Sn3PO4F3 (R3, No. 146) by DFT (LDA) → average volume per atom 15.9 Å³/atom; vs measured: volume 17.34 Å³/atom (diffraction)